[rev-vdW-DF2] cubic La3Pt3Bi4 [No. 220]: density of states within about 0.4 eV of the Fermi level = 0.809 states/eV per atom
[r²SCAN] trigonal Zr3Pt2AuAl3 [No. 157], nickel-for-platinum substitution (NiPt), substituted fraction x = 1/6: density of states within about 0.4 eV of the Fermi level = 0.493 states/eV per atom
[GGA-PBEsol] tetragonal MnFeSn4 [No. 97]: density of states within about 0.4 eV of the Fermi level = 0.628 states/eV per atom, spin polarisation near the Fermi level = -30.54 %, largest spin moment on one atom = 2.190 μB
[rMS-RPBEl] monoclinic SrCaIrGaO6 [No. 8]: density of states within about 0.4 eV of the Fermi level = 0.386 states/eV per atom, spin polarisation near the Fermi level = -50.82 %, largest spin moment on one atom = 1.069 μB
[HSE06] monoclinic Mo3Al8 [No. 12], vanadium-for-molybdenum substitution (11-fold site), substituted fraction x = 1/9: density of states within about 0.4 eV of the Fermi level = 0.147 states/eV per atom
[HSE06] BaNi2SnSb [P4/nmm], neutral Ba vacancy, 30-atom cell: density of states within about 0.4 eV of the Fermi level = 0.483 states/eV per atom
[GGA-PBEsol] hexagonal Hf3Ti2Pt3 [No. 193], neutral titanium vacancy (VTi), 32-atom host supercell: density of states within about 0.4 eV of the Fermi level = 0.937 states/eV per atom
[GGA-PBEsol] cubic CuRh2O4, neutral copper vacancy (VCu), 28-atom host supercell: density of states within about 0.4 eV of the Fermi level = 0.860 states/eV per atom, spin polarisation near the Fermi level = -7.39 %, net spin moment of the cell = 1.292 μB, largest spin moment on one atom = 0.138 μB
[r2SCAN+rVV10] tetragonal dicobalt boride (Co2B) [No. 140]: density of states within about 0.4 eV of the Fermi level = 0.649 states/eV per atom, spin polarisation near the Fermi level = -60.05 %, largest spin moment on one atom = 1.445 μB [lab value: ordered moment = 0.81 μB (single crystal, for Co, magnetometry)]
[r²SCAN] tetragonal ScTi2Al4 [No. 139], tungsten-for-titanium substitution (WTi), substituted fraction x = 1/8: density of states within about 0.4 eV of the Fermi level = 0.722 states/eV per atom
[GFN1-xTB (tight binding)] hexagonal TaMo3Se8 [No. 187], bromine-for-selenium substitution (BrSe) (site 4 of 4), substituted fraction x = 1/24: density of states within about 0.4 eV of the Fermi level = 0.388 states/eV per atom
[GGA-PBEsol] trigonal Sc6PtSn2 [No. 157]: density of states within about 0.4 eV of the Fermi level = 1.234 states/eV per atom
[r²SCAN] Ta2Nb3CN4 [P-6m2], Mo substituting for Nb (site 2 of 2), 1 in 12: density of states within about 0.4 eV of the Fermi level = 0.239 states/eV per atom
[HSE06] tetragonal CrFe2GaC [No. 123], neutral chromium vacancy (VCr), 30-atom host supercell: density of states within about 0.4 eV of the Fermi level = 0.296 states/eV per atom, spin polarisation near the Fermi level = -11.29 %, net spin moment of the cell = 43.06 μB, largest spin moment on one atom = 2.709 μB
[r2SCAN+rVV10] Co3AsO8 [R-3m], Te substituting for As, 1 in 4: density of states within about 0.4 eV of the Fermi level = 0.460 states/eV per atom, spin polarisation near the Fermi level = -69.04 %, net spin moment of the cell = 6.999 μB, largest spin moment on one atom = 0.499 μB
[r²SCAN] double perovskite Ba2EuSbO6, lanthanum-for-barium substitution (LaBa), substituted fraction x = 1/8: density of states within about 0.4 eV of the Fermi level = 0.346 states/eV per atom, spin polarisation near the Fermi level = 100 %, net spin moment of the cell = 25 μB, largest spin moment on one atom = 6.172 μB